Computed values

Formula, Space group, Case, Functional, Result, measured
TaAcO4, #14, vacancy on the oxygen sublattice, "the study of a defect (r²SCAN, against HSE06's band edges, with one trapped carrier's self-interaction removed)", mid-gap formation energy of an O vacancy at the oxygen-poor limit -1.88 eV, -
Mo3Ni2O12, #60, -, r²SCAN+U, formation energy -1.55 eV/atom, -
Cs3H8S3Se2Br, #8, -, HSE, volume 28.9 Å³/atom, -
Y4Zr3Ta4C8, C2/m, -, r²SCAN, formation energy -0.66 eV/atom, -
CdMg2Se3, #9, -, r²SCAN+rVV10, shear modulus 16 GPa; Young's modulus 44 GPa, -
ZrTi4N6, Cmcm, -, r²SCAN, shear modulus 168 GPa; Young's modulus 416 GPa, -
Ba2Si2Se, #15, "neutral vacancy on the selenium sublattice, Se-rich growth conditions", r²SCAN, formation energy 4.78 eV, -
PaLaO4, #141, (112) surface plane, r²SCAN, ionization energy 6.30 eV, -
Fe4ScSi2, #58, -, r²SCAN, volume 13.2 Å³/atom, -
LaCo2B2, I4/mmm, "(105) surface, no spin", r²SCAN, surface energy 1.94 J/m2, -
Sr6ScAlB6O18, #148, -, r²SCAN, volume 11.8 Å³/atom, -
WTi6Sc2N9, #1, -, r²SCAN, net magnetic moment 0.00 μB/atom, -
Pt3Co, #65, -, r²SCAN, net magnetic moment 0.66 μB/atom, Co0.25Pt0.75 (Pm-3m): saturation moment per atom 0.61 μB
Cr2Ni8O11, #2, -, "a search for hops corrected in HSE06 (with a learned potential, which alone relaxed some or all structures)", "migration barrier for interstitial Cu along the easiest path, by HSE06 4.81 eV", -
AlMg3Te4, #10, start: r²SCAN, G0W0@r²SCAN, least direct gap by G0W0 from r2SCAN 3.06 eV; excess of the least direct gap over the band gap by G0W0 from r2SCAN 0.10 eV, -
PdCo2Te6, #162, -, r²SCAN+rVV10, bulk modulus 58 GPa, -
TiSrSiO5, #15, -, r²SCAN, volume 12.2 Å³/atom, -
La4BaAs2Se2S, #139, -, r²SCAN+rVV10, volume 29.3 Å³/atom, -
AlBeZnLiS4, #82, -, r²SCAN, "electrons' distance to the next band at their edge 0.33 eV; holes' least distance to the next band, among the states near their edge 0.00 eV; hole mass in the lightest direction 1.04 mₑ; hole mass in the heaviest direction 1.08 mₑ; distance from the holes' edge to the other spin's 0.00 eV; holes' distance to the next band at their edge 0.07 eV", -
In2Ni2Ca, #12, -, r²SCAN, calculated band gap 0.00 eV, -
LiBiMgO4, P4122, -, HSE, calculated least direct gap 2.86 eV, -
MgZn4Al6TiO16, R-3m, -, r²SCAN, formation energy -2.85 eV/atom, -
Ba2Nb2O5N, P4/mmm, -, GGA-PBEsol, density 6.79 g/cm³; energy above competing phases -8 meV/atom; states at Fermi level 0.19 per eV per atom, -
AlNbRu2, #225, (111) surface plane, r²SCAN, surface energy 3.33 J/m2, -
NiFe3Zr2, #1, (01-1) surface plane, r²SCAN, surface energy 2.27 J/m2, -
CdTmCsTe3, #63, -, r²SCAN+rVV10, shear modulus 15 GPa; Young's modulus 37 GPa, -
Nb7HfAg8O24, #146, (11-20) surface plane, r²SCAN, surface energy 0.99 J/m2, -
CdBe3Se4, Pna21, -, HSE, calculated least direct gap 3.70 eV, -
C15 Co2Sc, -, -, r²SCAN, volume 13.7 Å³/atom, volume 13.63 Å³/atom (diffraction)
Ru2TaSn, I4/mmm, "neutral Ru vacancy, Ru-rich", r²SCAN, formation energy 1.02 eV, -
Bi2O3, R3, -, r²SCAN, volume 18.0 Å³/atom, Bi2O3 (P-421c): volume 16.91 Å³/atom (diffraction)
V4In3NiO16, #12, element: O, r²SCAN+U, energy of a vacancy of O in a face 1.47 eV, -